{"compound": "AlGaIn2As4", "space_group": "P3m1", "method": "DFT-PBEsol", "enthalpy of formation [eV atom⁻¹]": -0.25}
{"compound": "Mn3AuZn2", "space_group": "Cmmm", "method": "r2SCAN+rVV10", "magnetic moment per atom [μB/atom]": 1.87}
{"compound": "CoSi2", "space_group": "P6/mmm", "method": "MACE-MPA-0 (machine-learned potential)", "V/N [Å³ per atom]": 12.1, "experiment": "CoSi2 (Fm-3m): volume 12.87 Å³/atom (diffraction)"}
{"compound": "GaZrSrSb", "space_group": "Amm2", "system": "uniaxial [100] strain of -2%", "method": "SevenNet-0 (machine-learned potential)", "remark": "doubtful: it relaxed to a cell whose proportions differ from the given one's by over 8%", "strain energy per atom [meV atom⁻¹]": 1.510, "uniaxial tensile stress (negative in compression) [GPa]": -0.872}
{"compound": "MgTi2O4", "space_group": "Fd-3m", "system": "+1% biaxial strain in the (001) plane", "method": "DFT-PBEsol", "electronic density of states near the Fermi level (within about 0.4 eV) [states/eV per atom]": 0.576, "near-EF spin polarization [%]": 6.97, "maximum local spin moment [μ_B]": 0.129}
{"compound": "RuAs", "space_group": "P6_3mc", "method": "rSCAN", "remark": "doubtful: it includes the strain energy of another functional's geometry", "energy per atom referenced to the Pnma structure [meV atom⁻¹]": 414.9}
{"compound": "MoVSe4", "space_group": "P-6m2", "method": "rev-vdW-DF2", "V/N [Å³ per atom]": 20.3}
{"compound": "B2NP", "space_group": "P-6m2", "method": "DFT (LDA)", "remark": "doubtful", "Hill shear modulus [GPa]": 48.48, "E_VRH [GPa]": 124.7, "elastic constant C11 [GPa]": 476.7, "elastic constant C12 [GPa]": 242.8, "elastic constant C13 [GPa]": 1.64, "elastic constant C33 [GPa]": 32.05}
{"compound": "TiCrCN", "space_group": "Pmmm", "method": "DFT-PBE", "electronic density of states near the Fermi level (within about 0.4 eV) [states/eV per atom]": 0.210, "maximum local spin moment [μ_B]": 2.242}
{"compound": "SiZrO4", "space_group": "I-4m2", "system": "ε_biax = -3.6% in the (001) plane", "method": "GW (G0W0 from PBE)", "theoretical bandgap [eV]": 5.16, "experiment": "unstrained SiZrO4 (amorphous): band gap 6.0 eV"}
{"compound": "SiO2", "space_group": "Cmcm", "system": "ε_biax = -0.5% in the (100) plane", "method": "HSE06@PBE", "theoretical bandgap [eV]": 7.26, "experiment": "unstrained SiO2 (amorphous, fused silica): band gap 9.0 eV (298 K)"}
{"compound": "AlAs", "system": "ε_biax = -1.6% in the (110) plane", "method": "RPBE", "theoretical minimum vertical band gap [eV]": 1.860, "experiment": "unstrained AlAs (F-43m): smallest direct gap 3.02 eV (at room temperature)"}